Benchmark for Th3P4-type Nd3Te4

Density
- calculated, DFT (r2SCAN): 7.16 g/cm³
- calculated, r2SCAN+rVV10: 7.3 g/cm³
- experiment: 7.41 g/cm³ (cubic, theoretical density)

Lattice constant a
- calculated, rev-vdW-DF2: 9.48 Å
- calculated, BLYP: 9.788 Å
- calculated, revPBE+D3: 9.361 Å
- calculated, SCAN: 9.524 Å
- calculated, DFT (LDA): 9.301 Å
- calculated, PBE+D3: 9.409 Å
- calculated, DFT-PBEsol: 9.384 Å
- calculated, rVV10: 9.648 Å
- calculated, AM05: 9.393 Å
- calculated, MS2: 9.417 Å
- calculated, DFT-PBE: 9.544 Å
- calculated, HSEsol: 9.399 Å
- calculated, DFT (r2SCAN): 9.558 Å
- calculated, r2SCAN0: 9.524 Å
- experiment: 9.43 Å (diffraction)

Volume
- calculated, r2SCAN0: 30.86 Å³/atom
- calculated, hybrid DFT (HSE06): 30.78 Å³/atom
- calculated, DFT-PBEsol: 29.51 Å³/atom
- calculated, DFT (r2SCAN): 31.25 Å³/atom
- calculated, r2SCAN+rVV10: 30.63 Å³/atom
- calculated, PBE0: 30.82 Å³/atom
- calculated, DFT-PBE: 31.04 Å³/atom
- calculated, optB86b-vdW: 30.37 Å³/atom
- calculated, r2SCAN+D4: 30.82 Å³/atom
- calculated, revPBE: 31.77 Å³/atom
- calculated, B3LYP: 38.57 Å³/atom
- calculated, revTPSS: 30.25 Å³/atom
- calculated, DFT (LDA): 28.74 Å³/atom
- calculated, optB88-vdW: 31.09 Å³/atom
- experiment: 29.95 Å³/atom (diffraction)